Calculated properties

Crystal; Symmetry; Case; measured; Functional; Remark; Result
Ga1 In1 P2; Cm; -; Ga0.5In0.5P (alloy, F-43m): band gap = 1.9 eV (298 K, direct, random alloy (disordered Ga/In)); DFT-LDA; -; "theoretical maximum bandgap in the neighbourhood of the Fermi energy 0.551 eV; theoretical gap between the highest occupied and lowest unoccupied levels 0.551 eV"
rock-salt ZrN; Fm-3m; (110) surface, 6.4 Å film; -; DFT-LDA; doubtful: it includes the strain energy of another functional's geometry; surface energy 3.26 J m-2
Sc1 Zn2; I41/amd; (001) face, slab thickness = 17.7 Å; -; DFT (PBE); -; work function Φ 3.50 eV
Si3Ge; P-4m2; -; -; DFT (PBE); -; average volume per atom 21.2 Å³/atom
tetragonal Ba122; -; (101) face, slab thickness = 11.2 Å; -; DFT (PBE); doubtful; density of states N(E) averaged over approximately EF ± 0.2 eV 1.145 states/eV per atom
Co1 Ni1 Pd2; Pmm2; (110) face, slab thickness = 6.4 Å; -; r2SCAN meta-GGA; -; work function Φ 4.94 eV
Ge1 N6 Si2 Zn3; P31m; (10-10) face, slab thickness = 4.7 Å; -; DFT-LDA; -; electron affinity χ 5.01 eV
lanthanum copper oxysulfide (LaCuOS); P4/nmm; -; volume = 17.00 Å³/atom (diffraction); SevenNet-l3i5 (machine-learned potential); -; average volume per atom 17.0 Å³/atom
aluminum antimonide (AlSb); F-43m; neutral Cu interstitial defect, cell size N_atoms = 32; -; DFT (PBEsol); -; largest host-atom relaxation distance 0.023 Å
Li6ZnGa2; C2/m; -; -; r²SCAN+D3(BJ); -; density of states N(E) averaged over approximately EF ± 0.4 eV 0.334 states/eV per atom
Cd1 Sm1; Pm-3m; (110) face, slab thickness = 5.5 Å; -; DFT (PBE); -; "average nearest-neighbour interatomic distance 3.280 Å; geometric slab thickness excluding atomic radii 2.719 Å; shortest interatomic distance 3.280 Å"
beta-silicon nitride; -; O substituting for N (site 2 of 2), on 1 of 16 sublattice sites; -; GFN1-xTB (tight binding); -; theoretical gap between the highest occupied and lowest unoccupied levels 0.000 eV
N2 Nb1 Zr1; P-6m2; (11-20) face, slab thickness = 7.7 Å; -; r2SCAN meta-GGA; -; work function Φ 3.90 eV
Co3 Mo1 Ni3 Ta1; Amm2; neutral Ta on the Co site (site 1 of 2), pure-element reservoirs, 32-atom supercell; -; PET-OMat-S (machine-learned potential); -; formation enthalpy 1.23 eV
HfTiGe2Te8; Cm; neutral Te vacancy (site 1 of 8), 36-atom cell, from the pure elements; -; DFT-LDA; doubtful: it includes the strain energy of another functional's geometry; formation enthalpy 2.32 eV
Pt3S2Se4; P3m1; Sb substituting for S (site 2 of 2), 1 in 8; -; PBE+D3(BJ); -; "unit cell dimension a 3.726 Å; unit-cell edge length c 14.39 Å; average distance from the dopant site to its 3 nearest neighbors 2.641 Å; volume change per atom 1.818 %"
Hf1 N2 Zr1; P-6m2; (11-20) face, slab thickness = 6.3 Å; -; DFT (PBEsol); -; work function Φ 3.85 eV
Nb1 S1 Se1 Te2 W1; P3m1; -; -; optB88-vdW; doubtful: the average over energy may be far from the value at the Fermi level itself, and can even change the other way; density of states N(E) averaged over approximately EF ± 0.4 eV 0.456 states/eV per atom
Zr2CS MAX phase; P63/mmc; -; -; r2SCAN meta-GGA; -; density of states N(E) averaged over approximately EF ± 0.4 eV 0.231 states/eV per atom
Ge2 Si2 Ta1 W1; Amm2; -; -; MACE-MPA-0 (machine-learned potential); -; compression modulus 191 GPa
Bi2 Se3 Te3 Y2; P1; Cl substituting for Se (site 1 of 3), on 1 of 9 sublattice sites; -; HSE06 hybrid DFT; -; "theoretical maximum bandgap in the neighbourhood of the Fermi energy 0.639 eV; theoretical gap between the highest occupied and lowest unoccupied levels 0.000 eV"
GST124 (GeSb2Te4); -; Bi substituting for Sb (site 1 of 2) in a sheet, on 1 of 8 sublattice sites; -; HSE06@PBE; -; "theoretical maximum bandgap in the neighbourhood of the Fermi energy 0.643 eV; theoretical gap between the highest occupied and lowest unoccupied levels 0.643 eV"
Co2 Ni1 Si6; Immm; (110) face, slab thickness = 12.2 Å; -; DFT-LDA; -; surface energy 1.69 J m-2
cubic perovskite barium titanate; -; -; band gap = 3.41 eV (thermal gap from high-temperature equilibrium conductivity (above 600 C), conductivity minimum vs PO2); PBEsol+U; -; theoretical bandgap 2.09 eV
Ba2 O9 Sr1 Ti3; Pmm2; neutral Ba-site vacancy, cell size N_atoms = 30; -; DFT (PBE); -; "average outward displacement of the defect's nearest neighbors 0.032 Å; largest host-atom relaxation distance 0.125 Å"
δ-hafnium nitride; -; neutral native N interstitial, cell size N_atoms = 32; -; optB88-vdW; -; density of states N(E) averaged over approximately EF ± 0.4 eV 0.290 states/eV per atom
Bi2Sb2Se3Te2S; Pm; -; -; PET-MAD-S 1.6+D3(BJ) (machine-learned potential); -; average volume per atom 29.2 Å³/atom
Mo2 N2 Sb1 Ta1; P4mm; (110) face, slab thickness = 4.4 Å; -; PET-OMAD-S (machine-learned potential); -; surface energy 1.09 J m-2
PdNiGe2; Pmm2; -; -; PET-OMat-S (machine-learned potential); without LO-TO splitting; highest Γ-point phonon frequency 242 cm⁻¹
Ba2 O9 Sn1 Sr1 Zr2; Cmmm; Cl substituting for O (site 2 of 4), on 1 of 18 sublattice sites; -; r²SCAN+rVV10; doubtful: it includes the strain energy of another functional's geometry; substitution energy E_sub 4.91 eV
PdCoOSe; R3m; (11-20) surface, 6.3 Å film; -; DFT (PBE); -; "average nearest-neighbour interatomic distance 1.987 Å; geometric slab thickness excluding atomic radii 5.198 Å; shortest interatomic distance 1.789 Å"
S3 Te1 Zr2; P3m1; neutral S-site vacancy (site 1 of 3), pure-element reservoirs, 24-atom supercell; -; PBE+D3(BJ); -; formation enthalpy 4.01 eV